[r2SCAN+U] NaCr2F6 [P1, No. 1]: crystal density = 3.42 g/cc, ΔE vs. competing phases = 38 meV/atom
[r2SCAN meta-GGA] CmF4 [Imma]: G-modulus = 16 GPa, modulus of elasticity in tension = 44 GPa
[the Hubbard-I limit (on PBEsol, with multiplets scaled to measurement)] Sm3CBi [Pm-3m, No. 221]: energy of the unoccupied 4f level above the Fermi level = 0.89 eV, lanthanide valence in the Hubbard-I approximation = 3
[r2SCAN with spin-orbit coupling] MnPoO3 [Pnma, No. 62]: θ_cant = 2.10 degrees, weak FM moment per magnetic site = 0.174 Bohr magnetons
[HSE06 hybrid DFT] ThCmO2(BO3) [Cm, No. 8]: calculated smallest direct gap = 5.28 eV
[r2SCAN meta-GGA] D019 WCo3: crystal density = 13.02 g/cc, ΔE vs. competing phases = 88 meV/atom, atomisation energy per atom = 5.45 eV per atom, electronic density of states at the Fermi level N(E_F) = 0.67 per eV per atom
[r2SCAN meta-GGA] Li2Mn3Te2O12 [R-3, No. 148]: atomic volume = 10.6 Å^3/atom
[r2SCAN meta-GGA] Ir2CuBe3 [P-3m1]: net magnetization = 0.00 μB per atom